Simulation summary

Calculations on Fe₃SnAl₂ (P4/mmm) with PET-OMat-S (machine-learned potential) yield a shear modulus (Hill average) of 79.56 GPa, a Young's modulus (Hill average) of 204.1 GPa, an elastic constant C11 of 233.9 GPa, an elastic constant C12 of 107.8 GPa, an elastic constant C13 of 122.7 GPa and an elastic constant C33 of 233.6 GPa.
With rev-vdW-DF2, we obtain for ScHfZnIn (P4mm) a volume of 19.7 Å³/atom.
Calculations on Mo₂VN₃ (Amm2) with r²SCAN yield a phonon-limited resistivity at 300 K of 21.7 μΩ cm.
Calculations on Ca₂Mg₃Pd (R3̄m) with r²SCAN (remark: doubtful) yield a density of states within about 0.2 eV of the Fermi level of 0.522 states/eV per atom.
With OFR2, we obtain for Sr₂SSe (P4/mmm) a volume of 28.4 Å³/atom.
With HSE, we obtain for Ta₆CN₂ (P3̄1m) a density of states within about 0.2 eV of the Fermi level of 0.259 states/eV per atom, a shear modulus (Hill average) of 147.8 GPa, a Young's modulus (Hill average) of 381.5 GPa, an elastic constant C11 of 485.2 GPa, an elastic constant C12 of 210.8 GPa and an elastic constant C13 of 204.0 GPa.
In the lab, MgF2 (P42/mnm) at ambient pressure shows a volume of 10.73 Å³/atom (diffraction). Calculations on PdF2-type magnesium fluoride (under an applied pressure of 2 GPa) with PET-OMat-S (machine-learned potential) yield a volume of 10.3 Å³/atom.
Calculations on YPd₂Al₃ (P6/mmm) with PET-OMat-S (machine-learned potential) yield a lowest optical phonon at the zone centre (negative if imaginary) of 95.78 cm⁻¹.